Calculated properties

crystal; space group; case; functional; remark; result; observed
CsLuI4; I-4, No. 82; -; HSE06; -; computed direct band gap 4.74 eV; -
SrRe4Si2; Cmmm, No. 65; NM calculation; PBE; -; ΔH_f -0.2 eV per atom; -
Rb2MnCl4; I4/mmm; -; r2SCAN+U; -; volume 30 Å³ per atom; volume 29.40 Å³/atom (diffraction)
Na2S; P42/mnm; -; r2SCAN; -; volume 27 Å³ per atom; Na2S (Fm-3m): volume 23.39 Å³/atom (diffraction)
MnTa2O5F2; C2/c, No. 15; -; r2SCAN+U; -; magnetic moment per atom 0.0 μB per atom; -
RbCu2I3; Cmcm; -; HSE06; -; computed direct band gap 3.60 eV; -
NaTi2O4; P1, No. 1; -; r2SCAN; the magnetic order is undecided; magnetic moment per atom 0.1 μB per atom; -
Mg2NF; I41/amd, No. 141; -; r2SCAN; -; volume 11 Å³ per atom; volume 11.00 Å³/atom (diffraction)
GdFeO3; Pnma; -; r2SCAN; -; "maximum local magnetic moment 6.85 Bohr magnetons; spontaneous magnetization 0.00 T; FM stabilisation energy against the most favourable competing order -150 meV per magnetic atom"; saturation magnetisation 0.0094 T (orthorhombically distorted perovskite)
MgZn3Se4; Pmn21; -; r2SCAN; -; magnetic moment per atom 0.0 μB per atom; -
Ni2CoSe4; Fd-3m, No. 227; double counting: fixed, kelvin: 600; PBEsol+DMFT at 600 K with a fixed double counting, paramagnetic; -; "energy gap from paramagnetic DMFT 0.0 eV; DMFT mass renormalization 1.4; DMFT electronic specific heat coefficient per formula unit 14.2 mJ/(mol K²); maximum persistent local magnetic moment along one axis in the paramagnetic state (DMFT) 0.4 Bohr magnetons; largest unscreened (instantaneous) local moment along one axis within DMFT 1.61 Bohr magnetons"; -
RbInBr4; I41/a, No. 88; -; r2SCAN+rVV10; -; volume 37 Å³ per atom; -
TlAuS2; P4/mbm, No. 127; -; r2SCAN+rVV10; -; ΔH_f -0.2 eV per atom; -
MgSO4; I41/amd, No. 141; -; PBE; -; ΔH_f -1.8 eV per atom; MgSO4 (orthorhombic): formation enthalpy -1278.2 kJ/mol (298 K)
stannite Cu2FeSnS4; -; -; r2SCAN; -; magnetic moment per atom 0.0 μB per atom; -
Heusler ScNi2Sn; Fm-3m; -; BEEF-vdW; -; volume 16 Å³ per atom; volume 15.10 Å³/atom (diffraction)
K4BaU3O12; Im-3m; -; r2SCAN; -; computed band gap 2.2 eV; -
RhPd3Pt4; I4/mmm; -; PBE; -; ΔH_f 0.0 eV per atom; -
Sb2O3; Pccn; -; r2SCAN; -; "calculated density 5.66 g/cm3; energy above the convex hull of competing phases -55 meV/atom; cohesive energy (E_coh) 4.13 eV per atom"; "density 5.7 g/cm³ (valentinite); Sb2O3 (phase not stated): cohesive energy 4.14 eV per atom (heats of formation)"
SrPdAl2; Cmcm; -; r2SCAN; -; volume 23 Å³ per atom; -
Y3RhTe4; Amm2; -; r2SCAN+rVV10; -; volume 31 Å³ per atom; -
Bi2MgTiO6; R3; -; HSE06; -; computed direct band gap 4.07 eV; -
LuMg2RuO6; P1, No. 1; -; r2SCAN; -; "maximum local magnetic moment 1.58 Bohr magnetons; spontaneous magnetization 0.00 T; FM stabilisation energy against the most favourable competing order -16.8 meV per magnetic atom"; -
Co3FeS8; R-3; -; r2SCAN; -; "maximum local magnetic moment 2.78 Bohr magnetons; spontaneous magnetization 0.19 T; magnitude of the spin polarisation of the Fermi-level density of states 92 %; FM stabilisation energy against the most favourable competing order 59 meV per magnetic atom"; -